Computed values

GdBi2O4I (P4/mmm) by DFT (PBEsol) → lattice parameter along the a axis 3.918 angstrom, unit-cell edge length c 9.508 angstrom, crystallographic density Dx 8.718 g/cm³, average nearest-neighbor distance 2.430 angstrom, mean bond length at the I site for 20-fold coordination 3.772 angstrom [experiment: a = 3.926, c = 9.578 Å (diffraction)]